MnCuCo4Sn2 [P4/mmm], 2 + 2 superlattice / HSE03 (remark: doubtful: it relaxed to a cell whose proportions differ from the given one's by over 8%) / calculated band-gap energy: 0.00 eV
BeMgCdSSe2 [Pmn21], 2 + 2 superlattice / CAM-B3LYP / calculated band-gap energy: 5.57 eV
Sr2Ag2Pd2ZnGe3 [P-4m2], 1/1 superlattice / HSE03 / calculated band-gap energy: 0.00 eV
Ba2CPNBr2 [Cm] / r2SCAN / calculated band-gap energy: 3.13 eV
Zr3GaN [Cmcm] / HSE06 / calculated band-gap energy: 0.00 eV
CuInSeS [Pmm2], 1/1 superlattice / HSE06 / calculated band-gap energy: 0.92 eV [measured: CuInSeS (I-42d): band gap 1.25 eV (powder, diffuse reflectance)]
LaCeAu2Sb2Bi2 [Pmm2], 1/1 superlattice / PBEsol / calculated band-gap energy: 0.00 eV
Ta5V5Cu2 [Pmma], 2/2 superlattice / r2SCAN / calculated band-gap energy: 0.00 eV
Pt3PdCoNiSi6 [Pm] / LDA / calculated band-gap energy: 0.00 eV
Nb2SeS [Pmm2], 4 + 4 superlattice / PBEsol / calculated band-gap energy: 0.00 eV
CsAuHgTeSe [Aem2], 1/1 superlattice / LDA / calculated band-gap energy: 1.08 eV
lutetium oxide bromide (LuOBr), freestanding sheet, bilayer, parallel stacking, Br over Br / HSE06+D3 / calculated band-gap energy: 5.13 eV